## monoclinic CePO₄
r2SCAN0 results
polycrystalline shear modulus G: 58.8 GPa
orientation-averaged Young's modulus: 152 GPa
aggregate Poisson's ratio: 0.296
c11: 270 GPa
c12: 76.4 GPa
c13: 75.0 GPa
observed: shear modulus = 58 GPa (polycrystal), Young's modulus = 150 GPa (polycrystal)